{"formula": "rhombohedral Ca2AgPt3", "sg": "R-3m, no. 166", "xc": "PBEsol+SOC", "calculated band gap [eV]": 0.00}
{"formula": "cubic Rb2MgCdF6", "sg": "Fm-3m, no. 225", "xc": "TASK", "calculated band gap [eV]": 7.81}
{"formula": "rhombohedral Cs4CrGeBr12", "sg": "R-3m, no. 166", "case": "[0001] axis strained uniaxially by -3%", "xc": "PBEsol+DMFT", "calculated band gap [eV]": 0.00}
{"formula": "cubic V6WSi", "sg": "Pm-3, no. 200", "xc": "HSEsol", "calculated band gap [eV]": 0.00}
{"formula": "monoclinic AuTlI4", "sg": "C2/m, no. 12", "xc": "HSEsol", "calculated band gap [eV]": 0.98}
{"formula": "monoclinic Mg2Zn4Se5Te", "sg": "Cm, no. 8", "case": "+2% (100) biaxial strain", "xc": "DFT-HSE06", "calculated band gap [eV]": 2.03}
{"formula": "orthorhombic Zn2OCl2", "sg": "Fddd, no. 70", "xc": "DFT-HSE06", "calculated band gap [eV]": 3.91}
{"formula": "orthorhombic CH3SiNO", "sg": "Pnma, no. 62", "xc": "RS-DDH", "calculated band gap [eV]": 9.32}
{"formula": "trigonal KHf2Cl6", "sg": "P-31m, no. 162", "xc": "DFT-HSE06", "calculated band gap [eV]": 0.00}
{"formula": "monoclinic InAg2SnBi", "sg": "C2/m, no. 12", "xc": "DFT-PBEsol", "calculated band gap [eV]": 0.00}
{"formula": "Pb2ZrTiO6", "sg": "P4/mmm", "xc": "TASK", "calculated band gap [eV]": 2.60}
{"formula": "MgVN2", "sg": "P63/mmc", "case": "on the lattice of MgMoN2", "xc": "AM05", "calculated band gap [eV]": 0.00}
{"formula": "cubic NbMn2Ga", "sg": "Fm-3m, no. 225", "case": "constrained to the MoMn2Ga lattice", "xc": "DFT-PBEsol", "calculated band gap [eV]": 0.00}
{"formula": "wolframite-type MgWO4", "sg": "P2/c, no. 13", "observed": "band gap = 4.06 eV (wolframite, direct, optical absorption)", "xc": "M06-SX", "calculated band gap [eV]": 5.58}
{"formula": "orthorhombic Sc3AlGaN5", "sg": "Imm2, no. 44", "xc": "DFT-HSE06", "calculated band gap [eV]": 1.80}
{"formula": "orthorhombic BaYb2NiO5", "sg": "Immm, no. 71", "case": "[001] axis strained uniaxially by +0.75%", "xc": "DFT-HSE06", "remark": "4f levels left out", "calculated band gap [eV]": 3.36}
{"formula": "Sn2SiGe5C2", "sg": "Cm", "case": "-1% biaxial strain in the (001) plane", "xc": "DFT-PBEsol", "calculated band gap [eV]": 0.00}
{"formula": "orthorhombic TiSe3", "sg": "Cmcm, no. 63", "case": "+2.4% (010) biaxial strain", "xc": "DFT (LDA)", "calculated band gap [eV]": 0.00}
{"formula": "NbSe2Cl2", "case": "nanosheet", "xc": "DFT-HSE06", "calculated band gap [eV]": 2.16}
{"formula": "rhombohedral AgBiTe2", "sg": "R3m, no. 160", "observed": "AgBiTe2 (rocksalt (B1), Fm-3m): band gap = 0.3 eV", "xc": "r²SCAN+D3(BJ)", "remark": "doubtful: it relaxed to a cell whose proportions differ from the given one's by over 8%", "calculated band gap [eV]": 0.94}
{"formula": "trigonal BiSbSe2Te", "sg": "P3m1, no. 156", "case": "constrained to the InSbSe2Te lattice", "observed": "unstrained BiSbSe2Te (tetradymite solid solution, R-3m): band gap = 0.3 eV (77 K, scanning tunneling spectroscopy)", "xc": "HSE12", "calculated band gap [eV]": 0.77}
{"formula": "hexagonal Ti6Ge2Si", "sg": "P-62m, no. 189", "xc": "HISS+SOC", "calculated band gap [eV]": 0.00}
{"formula": "C4H5ClN2O4", "sg": "P21/c", "case": "at 6 GPa", "xc": "rVV10", "calculated band gap [eV]": 3.10}
{"formula": "K3Li2Nb5O15", "sg": "P4/mbm", "case": "+3% biaxial strain in the (110) plane, other dimensions held", "observed": "unstrained K3Li2Nb5O15 (P4bm): band gap = 3.2 eV (298 K)", "xc": "DFT-HSE06", "calculated band gap [eV]": 2.89}
{"formula": "rhombohedral La6WO12", "sg": "R-3, no. 148", "xc": "evGW0@PBEsol", "calculated band gap [eV]": 5.29}
{"formula": "NaBaVF6", "sg": "P312", "case": "+1% biaxial strain in the (0001) plane", "xc": "DFT-HSE06", "calculated band gap [eV]": 3.73}
{"formula": "monoclinic Ag2CuGa2", "sg": "C2/m, no. 12", "xc": "DFT-PBEsol", "calculated band gap [eV]": 0.00}
{"formula": "tetragonal RuPt6Ni", "sg": "P4/mmm, no. 123", "case": "constrained to the RuIr6Ni lattice", "xc": "PBEsol+DMFT", "calculated band gap [eV]": 0.00}
{"formula": "monoclinic TiCo5", "sg": "Cm, no. 8", "case": "+1.5% (010) biaxial strain", "xc": "PBEsol+DMFT", "calculated band gap [eV]": 0.00}
{"formula": "monoclinic WCr10", "sg": "C2/m, no. 12", "xc": "DFT-HSE06", "calculated band gap [eV]": 0.00}
{"formula": "triclinic C12H12N2O2", "sg": "P-1, no. 2", "case": "at 3 gigapascals", "xc": "r²SCAN+D3(BJ)", "calculated band gap [eV]": 0.37}
{"formula": "rhombohedral Ga2Al3NAs4", "sg": "R3m, no. 160", "xc": "PBE0-1/3", "calculated band gap [eV]": 1.30}